Simulation summary

tetragonal PbTiO3 (P4mm) (+1.6% biaxial strain in the (001) plane) was studied in PET-MAD-S 1.6 (machine-learned potential), where its volume equals 13 Å³/atom. When unstrained PbTiO3 (P4mm) is measured, the volume is 12.68 Å³/atom (298 K, diffraction).